Computed values

With GAM, we obtain for Co substituting for Pd in HfPdCu (space group P4/nmm) (1 in 8) a density of states within about 0.4 eV of the Fermi energy of 0.485 states/eV per atom.

Calculations on Zr4HfWPd2Si8 (space group Cm, monoclinic) with r2SCAN meta-GGA yield a mean bond length at the W site for 7-fold coordination of 2.654 angstrom.

Calculations on ilmenite NiTiO3 (space group R-3, rhombohedral) with r2SCAN meta-GGA yield an atomic volume of 10.0 Å^3/atom. Measurements on it find a volume of 10.11 Å³/atom (diffraction).

Calculations on LaTaGe (space group P4/nmm, tetragonal) with DFT (PBEsol) yield an atomic volume of 22.5 Å^3/atom.

Calculations on a (10-10) slab of Cu4Zn3Al2 (space group P-3m1, trigonal) (slab thickness = 7.2 Å) with DFT-LDA (remark: doubtful: the cells may differ in a second way, such as a distortion that only some of them made, so their differences needn't come from the stated change) yield a density of states within about 0.2 eV of the Fermi energy of 0.276 states/eV per atom.

Calculations on a sheet of TiSn4S8Se2 (space group C2/m) (1 layer) with HSE06+D3(BJ) yield a valence band maximum below the vacuum level of 6.64 eV.

Calculations on Ti2TaNbC4 (space group I4/mmm, tetragonal) with r2SCAN meta-GGA yield a density of states within about 0.4 eV of the Fermi energy of 0.284 states/eV per atom.

With HSE06 hybrid DFT, we obtain for Mg4Si4SeO11 (space group P1, triclinic) (pair in the middle configuration) (remark: doubtful) a pair binding energy (negative = bound) of -4.269 eV.

With HSE06 hybrid DFT, we obtain for a neutral V_C center (next to 6 Ta) in Ta3TiC2Sn2 (space group P3m1, trigonal) (simulation box of 32 atoms) a density of states within about 0.4 eV of the Fermi energy of 0.419 states/eV per atom.

With MVS, we obtain for a Pb_Nb center (site 2 of 2) in Ta2Nb3VN6 (space group P-6m2, hexagonal) (substituted fraction x = 1/12) a density of states within about 0.4 eV of the Fermi energy of 0.263 states/eV per atom.

With r2SCAN meta-GGA, we obtain for Pt substituting for Au in ZrAuAl2 (space group P4/mmm) (1 in 8) a density of states within about 0.4 eV of the Fermi energy of 0.374 states/eV per atom.

Calculations on TiMo2Si2C5 (space group P3m1, trigonal) with DFT-LDA yield a density of states within about 0.4 eV of the Fermi energy of 0.517 states/eV per atom.

With DFT (PBEsol), we obtain for a neutral Ca_Y center in CaYSeS (space group R3m, rhombohedral) (relative to the pure elements, supercell of 28 atoms) an energy of formation of -0.20 eV.

With BEEF-vdW, we obtain for an ultrathin sheet of HfV2SnS8 (space group Pm, monoclinic) (1L) a density of states within about 0.2 eV of the Fermi energy of 0.385 states/eV per atom, a spin polarization ratio near the Fermi energy of 92.89 % and a largest single-site spin moment (m_max) of 1.111 μ_B.

With HSE12, we obtain for a (10-10) slab of CmCl3 (space group P6_3/m, hexagonal) (slab thickness = 19.1 Å) a valence band maximum below the vacuum level of 8.81 eV.

Calculations on a Fe_Ir center (next to 6 Hf, 4 Ir and 2 Mg) in MgHf5Ir6 (space group C2/m, monoclinic) (substituted fraction x = 1/12) with r2SCAN meta-GGA yield a lattice parameter along the a axis of 8.282 angstrom, a unit-cell parameter b of 13.12 angstrom, a lattice constant c of 4.388 angstrom, a ⟨dNN⟩ (dopant site, 12-fold coordination) of 2.881 angstrom and a relative change in volume per atom of -0.755 %.

With SevenNet-l3i5 (machine-learned potential), we obtain for a (100) slab of In4GaAsSb4 (space group I-4m2, tetragonal) (slab thickness = 9.0 Å) a surface formation energy of 0.31 J/m².

With r2SCAN meta-GGA, we obtain for a neutral Sn_Al center (site 1 of 2) in Hf12Al3Sn (space group P4/mmm, tetragonal) (relative to the pure elements, supercell of 32 atoms) an energy of formation of 0.02 eV.

Calculations on Fe2Ga8AlIn (space group I4/m, tetragonal) with vdW-DF2 yield a formation energy per atom of 0.06 eV/atom.

Calculations on a (10-11) slab of Ti4Mo3 (space group R-3m, rhombohedral) (slab thickness = 11.3 Å) with r2SCAN+SOC yield a density of states within about 0.2 eV of the Fermi energy of 1.391 states/eV per atom.

Calculations on a Sc_Zr center in MAX-phase Zr2InN (substituted fraction x = 1/16) with PET-OMAD-S (machine-learned potential) yield a ΔE_sub of -0.29 eV.

With r2SCAN meta-GGA, we obtain for a neutral Si vacancy in orthorhombic TiNiSi (space group Pnma) (24-atom cell) an average outward displacement of the defect's nearest neighbors of -0.064 angstrom and a max. displacement of host atoms of 0.162 angstrom.

With r2SCAN+rVV10, we obtain for IrNi3B2 (space group C2/m, monoclinic) a density of states within about 0.4 eV of the Fermi energy of 0.542 states/eV per atom.

Calculations on a N_O center (next to 4 Cd) in ordered Mg0.2Cd0.8O (space group I-4, tetragonal) (substituted fraction x = 1/20) with r2SCANh yield a computed widest gap in the density of states around EF of 0.581 eV, a computed energy separation between the highest filled and lowest empty states of 0.581 eV, a total magnetic moment per cell of 1 μ_B and a largest single-site spin moment (m_max) of 0.521 μ_B.